Simulation summary

Nb2Pd in Fmmm, +0.5% biaxial strain in the (100) plane / OFR2 / density of states N(E) averaged over approximately EF ± 0.2 eV: 0.714 states/eV per atom / mean Fermi speed: 5.077 10⁵ m/s / strain energy: 0.351 meV atom⁻¹ / avg. in-plane stress (+ = tension): 0.824 GPa
trigonal BaSi2 in P-3m1, -1.5% biaxial strain in the (0001) plane / HSE06 / mean atomic volume: 24.9 Å3/atom [measured: unstrained BaSi2 (P-3m1): volume 25.20 Å³/atom (diffraction)]
titanium molybdenum antimonide (TiMo5Sb2) in P-4m2, #115, cell parameters taken from TiV5Sb2 / PBEsol / density of states N(E) averaged over approximately EF ± 0.2 eV: 0.493 states/eV per atom
cesium silver telluride (CsAgTe) in P-6m2, #187 / PET-OMAD-S (machine-learned potential) / polycrystalline shear modulus in the Voigt-Reuss-Hill approximation: 13.75 GPa / E_VRH: 34.76 GPa / stiffness matrix element C11: 60.80 GPa / stiffness matrix element C12: 26.92 GPa / stiffness matrix element C13: 9.30 GPa / stiffness matrix element C33: 29.77 GPa